First-principles data

Calculations on a neutral zirconium-on-hafnium antisite (site 2 of 3) in Hf5ZrN6 (space group P-3m1) (36-atom cell) with PBE yield a N(E) within ~0.4 eV of EF of 0.309 states/eV per atom.
With PBE, we obtain for a substitutional zinc impurity at the magnesium site in MgIn3 (space group Pm-3m) (1 in 8) (remark: doubtful) a N(E) within ~0.4 eV of EF of 0.424 states/eV per atom.
Calculations on a substitutional tungsten impurity at the titanium site in CrTiCN (space group R3m) (under +2% of biaxial strain in the (0001) plane, 25% W) with r2SCAN (remark: not the ground state; doubtful) yield a N(E) within ~0.4 eV of EF of 0.253 states/eV per atom and a degree of spin polarisation around EF of -17.87 %.
Calculations on fcc Co with r2SCAN yield a N(E) within ~0.4 eV of EF of 0.737 states/eV per atom, a degree of spin polarisation around EF of -64.66 % and a maximum local spin moment of 1.968 Bohr magnetons. In experiments on Co (cubic close-packed (fcc), nanocrystalline, Fm-3m), the ordered moment is 1.8 μB (film, 21.6 nm, for Co, 300 K, SQUID magnetometry).
Calculations on NaCu2 (space group Fd-3m) with LDA yield a N(E) within ~0.4 eV of EF of 0.267 states/eV per atom.
Calculations on a substitutional phosphorus impurity at the carbon site in TiTaC2 (space group R-3m) (1 in 14) with PBEsol yield a N(E) within ~0.4 eV of EF of 0.310 states/eV per atom.
Calculations on Al substituting for Si (next to 2 Si, 3 Ti and 4 Zr) in ZrTiSi2 (space group P21/m) (25% Al) with PBE yield a N(E) within ~0.4 eV of EF of 0.474 states/eV per atom.
Calculations on a neutral silicon vacancy (site 2 of 9) in CSi3 (space group Pm) (24-atom cell) with GFN1-xTB (tight binding) yield a N(E) within ~0.4 eV of EF of 0.214 states/eV per atom.
With PBEsol, we obtain for NdMn2Si2 (space group I4/mmm) a N(E) within ~0.4 eV of EF of 1.790 states/eV per atom, a degree of spin polarisation around EF of 57.65 % and a maximum local spin moment of 2.857 Bohr magnetons. Measurements on NdMn2Si2 (I4/mmm) find an ordered moment of 2.83 μB (for Nd, 1.6 K, neutron diffraction).
Calculations on a neutral carbon vacancy in Ge3Si2C (space group P3m1) (24-atom cell) with LDA yield a N(E) within ~0.4 eV of EF of 0.205 states/eV per atom.
Calculations on a substitutional cobalt impurity at the iron site in FeCu4Al5 (space group P4/mmm) (1 in 4) with r2SCAN yield a N(E) within ~0.4 eV of EF of 0.252 states/eV per atom.
Calculations on TiN with r2SCAN yield a N(E) within ~0.4 eV of EF of 0.413 states/eV per atom.
With LDA, we obtain for SnGe (space group Iba2) a N(E) within ~0.4 eV of EF of 0.273 states/eV per atom.
With LDA, we obtain for Sb substituting for Ge (next to 1 Si and 3 Sn) in Sn2SiGe3 (space group P3m1) (1 in 12) a N(E) within ~0.4 eV of EF of 0.146 states/eV per atom.
With SCAN, we obtain for Sr2FeO3Cl (space group P4/nmm) (remark: doubtful) a N(E) within ~0.4 eV of EF of 0.112 states/eV per atom and a degree of spin polarisation around EF of -43.46 %.
Calculations on Pb3SiGe2Sn2 (space group Fmm2) with PW91 yield a N(E) within ~0.4 eV of EF of 0.146 states/eV per atom.